According to DFT-r2SCAN, NaRhSe$_{2}$ (#166) has a theoretical energy band gap of 0.89 eV.
When K2SiH6 (Fm-3m) is measured, a = 7.843 Å (powder X-ray diffraction). According to DFT-HSE06, K$_{2}$SiH$_{6}$ (#225) has an a of 7.812 angstrom, a crystal density of 1.565 g/cm^3 and a ⟨d$_{NN}$⟩ of 1.867 angstrom.